Simulation summary

(010) MnP-type palladium monosilicide surface, slab thickness = 3.5 Å by LDA -> surface energy per unit area 1.80 J m⁻²
tetragonal Ir-Al-Ga compound Ir2AlGa (#123) by r2SCAN+rVV10 (remark: doubtful: the cell and its end members may not have kept one structure) -> alloy formation enthalpy from the Pm-3m parent compounds IrGa and IrAl 11.43 meV atom⁻¹
face-centered cubic palladium by GGA-PBE -> cell volume per atom 15.3 A^3/atom; vs measured: volume = 14.71 Å³/atom (diffraction)
(111) L12 NbZn3 surface (#221), slab thickness = 4.5 Å by r²SCAN -> workfunction 4.30 eV
(100) orthorhombic platinum nickel silicide PtNiSi2 surface (#31), slab thickness = 5.3 Å by GGA-PBE -> workfunction 4.67 eV
In4GaAs2Sb3 (R3m), (11-20) surface, 4.5 Å film by GGA-PBE -> electron affinity χ 3.74 eV
CuAgTi3TeP6O24 (R3) by WC (remark: doubtful: it includes the strain energy of another functional's geometry) -> alloy formation enthalpy from the R3 parent compounds Cu2Ti3TeP6O24 and Ag2Ti3TeP6O24 6.957 meV atom⁻¹
orthorhombic indium gallium aluminum phosphide In2GaAlP4 (#25), neutral P-site vacancy (VP) (next to 2 Ga and 2 In), 32-atom host supercell, chemical potentials taken from the elemental phases by PET-OMat-S (machine-learned potential) -> energy of formation 2.29 eV
trigonal Cd6STe5 (#157) by GGA-PBEsol -> polycrystalline longitudinal sound velocity 3.309 km s⁻¹, polycrystalline transverse sound velocity 1.565 km s⁻¹, Debye temperature from elastic wave velocities 164.3 K
(0001) D019 Co3Nb surface, slab thickness = 6.2 Å by GGA-PBEsol -> electronic density of states near the Fermi level (within about 0.2 eV) 1.892 states/eV per atom
tetragonal BST50 (BaSrTi2O6) (#99) by r2SCAN+rVV10 -> theoretical largest energy gap near the Fermi level 2.253 eV, theoretical highest occupied to lowest unoccupied eigenvalue gap 2.253 eV; vs measured: Ba0.5Sr0.5TiO3 (alloy, Pm-3m): optical gap = 3.2 eV (film, spin-coated at 8000 rpm on Si, annealed at 850 C, Tauc plot from reflectance)
2H-WTe2 (P63/mmc), sheet, 3 layers by PBE0@PBE -> theoretical lowest direct bandgap 2.217 eV
(010) monoclinic cesium silver copper oxide Cs2AgCuO2 surface (#12), slab thickness = 11.8 Å by GGA-PBE -> IP 2.49 eV
hexagonal GeSiTi2 (#187) by PET-OMat-S (machine-learned potential) -> elastic modulus C44 100.3 GPa, Poisson's ratio (Voigt–Reuss–Hill average) 0.334
trigonal magnesium germanium nitride (MgGeN2) (#156), (11-20) slab, slab thickness = 4.8 Å by HSE06@PBE -> theoretical lowest direct bandgap 1.964 eV; vs measured: MgGeN2 (Pna21): band gap = 4.28 eV (film, optical transmittance)
tetragonal silicon disulfide (#122), neutral S-site vacancy (VS), 24-atom supercell, Si-rich conditions by GGA-PBEsol -> energy of formation 1.26 eV
orthorhombic tungsten zirconium molybdenum selenide WZrMo2Se8 (#25) by r²SCAN -> theoretical band gap E_g 0.00 eV
(100) tetragonal aluminum gallium arsenide Al2GaAs3 surface (#119), slab thickness = 6.0 Å by PET-MAD-S 1.6 (machine-learned potential) -> surface energy per unit area 0.84 J m⁻²
tetragonal lead(II) bromide (PbBr2) (#136), (100) slab, slab thickness = 10.6 Å by HSE06@PBE (remark: doubtful: the step to a band edge, which was taken from another method's bands, may not hold here) -> theoretical lowest direct bandgap 3.494 eV; vs measured: bulk PbBr2 (Pnma): optical gap = 3.97 eV (8 K, polarized reflectance)
tetragonal GeSiW (#107), neutral Ge-site vacancy (VGe), 27-atom host supercell, chemical potentials taken from the elemental phases by SevenNet-l3i5 (machine-learned potential) -> energy of formation 0.77 eV
BN (F-43m) by vdW-DF-cx (remark: doubtful: it includes the strain energy of another functional's geometry) -> enthalpy of formation -1.39 eV/atom; vs measured: formation enthalpy = -266.9 kJ/mol (powder, 298.15 K, fluorine bomb calorimetry)
triclinic As3B2In4P3 (#1) by GGA-PBEsol -> alloy formation enthalpy from the Imm2 parent compounds In2BAs3 and In2BP3 -18.51 meV atom⁻¹
antifluorite magnesium stannide (#225) by SevenNet-0 (machine-learned potential) -> cell volume per atom 26.4 A^3/atom; vs measured: volume = 25.73 Å³/atom (diffraction)
(11-20) hexagonal Ni-Fe compound NiFe surface (#187), slab thickness = 4.9 Å by r²SCAN -> theoretical band gap E_g 0.00 eV
theta-Al2Cu (#140) by LDA -> enthalpy of formation -0.19 eV/atom; vs measured: formation enthalpy = -9.75 kcal/mol (298 K)
(111) antifluorite lithium selenide surface, slab thickness = 17.2 Å by PET-OMat-S (machine-learned potential) -> surface energy per unit area 0.28 J m⁻²
K2TaNbO6 (Pm), neutral O vacancy (site 3 of 5), 30-atom cell by GGA-PBEsol (remark: doubtful: the moment doesn't fit the electron count, so bands are partly filled on this k-mesh) -> total magnetic moment per cell 0.653 Bohr magnetons, largest on-site spin moment 0.192 Bohr magnetons
CoCu (P-6m2), (11-20) surface, 7.4 Å film by LDA -> electronic density of states near the Fermi level (within about 0.2 eV) 1.141 states/eV per atom, spin polarization around the Fermi energy -74.66 %, largest on-site spin moment 1.739 Bohr magnetons
SbBr3 (C2/m), sheet, 1 layer by HSE -> theoretical lowest direct bandgap 3.387 eV
trigonal Cd3SSeTe (#156), neutral interstitial Ar (Ar_i), simulation box of 24 atoms by HSE -> theoretical largest energy gap near the Fermi level 0.843 eV, theoretical highest occupied to lowest unoccupied eigenvalue gap 0.843 eV
SnSSe (P3m1), sheet, 4 layers by PET-OMAD-S+D3(BJ) (machine-learned potential) -> cleaving energy 0.54 J m⁻²
monoclinic iron tantalum selenide FeTaSe4 (#8), sheet, number of layers: 4 by optB88-vdW (remark: doubtful) -> workfunction 5.09 eV